YFeSi (Pnma, #62) by WC -> near-Fermi-level density of states (DOS, window half-width ≈ 0.4 eV) 1.060 states/eV per atom
LaFe2Ga (P63/mmc), no spin by GGA-PBEsol -> lattice parameter along the a axis 4.153 angstrom, lattice constant c 9.720 angstrom, mass density 7.327 g/cm³, mean NN distance 2.439 angstrom
cubic ZrO2 (Fm-3m, #225) by PBEsol+U -> calculated VBM–CBM gap 3.32 eV; vs measured: band gap 5.8 eV (cubic fluorite, indirect)
PdNb2Te6, freestanding sheet by LDA -> WF 4.97 eV
MoNi3 (P6_3/mmc, #194) by TM (remark: doubtful: it includes the strain energy of another functional's geometry) -> formation enthalpy -0.02 eV atom⁻¹
ordered Pt3In0.5Al0.5 (P4/mmm, #123) by LDA (remark: doubtful: it includes the strain energy of another functional's geometry) -> formation enthalpy -0.53 eV atom⁻¹
AgInSTe (R3m, #160) by HSE -> calculated VBM–CBM gap 0.00 eV
β-GaSe (P63/mmc) by SCAN0 -> calculated VBM–CBM gap 2.79 eV; vs measured: band gap 2.09 eV (hexagonal)
Mg2SrUO6 (R-3) by GGA-PBEsol -> volume 13.8 Å3/atom
Ag2SbGaSe4 (Ama2) by SevenNet-l3i5 (machine-learned potential) -> highest Γ-point phonon frequency of the simulation cell 259.1 cm-1, energy relative to the I-4 ordering 22.04 meV per atom
PbHfS3 (R3c, #161), -2.4% (0001) biaxial strain by LDA -> calculated VBM–CBM gap 0.89 eV
CTe2 (P4_2/mnm, #136), at 2 gigapascals by PBEsol+D3(BJ) -> volume 25.4 Å3/atom
BaSiCl6 (Fm-3m) by GGA-PBEsol (remark: doubtful) -> harmonic mean of the directional hole effective masses 2.870 m_e
La2RhPt3Sn4 (P-4m2, #115) by GGA-PBEsol -> near-Fermi-level density of states (DOS, window half-width ≈ 0.2 eV) 0.642 states/eV per atom
KAg2PCl6 (R3, #146) by SevenNet-0+D3(BJ) (machine-learned potential) (remark: doubtful: it relaxed to a cell whose proportions differ from the given one's by over 8%) -> polycrystalline shear modulus in the Voigt-Reuss-Hill approximation 1.63 GPa, VRH-averaged elastic modulus E 4.60 GPa, elastic modulus C11 13.70 GPa, elastic modulus C12 8.58 GPa, elastic modulus C13 5.48 GPa, elastic modulus C33 11.49 GPa
TiCo (Pm-3m, #221), -2% (110) biaxial strain by MACE-MPA-0 (machine-learned potential) -> volume 13.0 Å3/atom
ordered Ta0.5Nb0.5C (C2/m, #12), C2/m ordering by SCAN -> near-Fermi-level density of states (DOS, window half-width ≈ 0.4 eV) 0.329 states/eV per atom
VCu (Pm-3m, #221) by r2SCAN+rVV10 -> volume 12.6 Å3/atom
BaHfS3 (R-3) by HSE -> calculated smallest valence-to-conduction band gap at the same k-point 3.588 eV, optical transition energy (median) 6.886 eV
Fe2CoPd8 (C2/m, #12) by GGA-PBEsol -> ⟨d⟩ from the Pd site to its 12 NNs 2.705 angstrom
SrZrSb2 (R-3m), on the lattice of SrTiSb2 by BLYP -> near-Fermi-level density of states (DOS, window half-width ≈ 0.2 eV) 0.219 states/eV per atom, mean Fermi velocity ⟨vF⟩ 5.841 10⁵ m/s
Pd9NiAg2 (P4/mmm), -3% biaxial strain in the (001) plane by PBEsol+SOC (remark: doubtful: the k-mesh, or the interpolation on it, may be too coarse) -> magnetic moment 0.11 μB/atom
W2RuCo2Si4 (P3m1) by GGA-PBEsol -> calculated VBM–CBM gap 0.19 eV
W3Mo4 (Fmm2), +1.6% uniaxial strain along [001] by PBEsol+DMFT -> max. long-lived d moment (PM state) 0.103 μ_B, largest unscreened (instantaneous) d-shell local moment 1.753 μ_B, mass enhancement m*/m 1.065
CdRhBr6 (R-3, #148) by GGA-PBEsol -> calculated VBM–CBM gap 0.00 eV
C6H11NO2 (Pna21), at 2 GPa by HSE06+D3 -> volume 7.2 Å3/atom
Mg3Hg3S4Se2 (P3m1) by r2SCAN0 -> calculated smallest valence-to-conduction band gap at the same k-point 2.055 eV
Pu4As3P (Pm-3m) by rev-vdW-DF2 -> magnetic moment 2.49 μB/atom
Zn4O3S (I-42m, #121) by CAM-B3LYP -> volume 13.6 Å3/atom
MgZrN2 (I4_1/amd, #141) by LDA -> harmonic mean of the directional hole effective masses 0.433 m_e, polycrystalline shear modulus in the Voigt-Reuss-Hill approximation 148.3 GPa, VRH-averaged elastic modulus E 359.6 GPa, elastic modulus C11 439.7 GPa, elastic modulus C12 127.2 GPa
Se (R-3m, #166) by LDA -> volume 23.7 Å3/atom; vs measured: Se (P21/c): volume 30.28 Å³/atom (diffraction)
TaRuCoGa (P-43m, #215) by HSE03 -> near-Fermi-level density of states (DOS, window half-width ≈ 0.4 eV) 0.220 states/eV per atom, spin polarization near EF 90.22 %, largest local spin magnetic moment μ_spin 1.488 μ_B